{"compound": "orthorhombic WSSe", "space_group": "Pmma", "system": "neutral Se vacancy (VSe), 24-atom cell", "method": "HSE06+D3(BJ)", "calculated largest gap near E_F [eV]": 0.851, "calculated ε(lowest unoccupied) − ε(highest occupied) [eV]": 0.851, "measured": "WSSe (P3m1): optical gap 1.84 eV (film, 1 layer, photoluminescence band centre)"}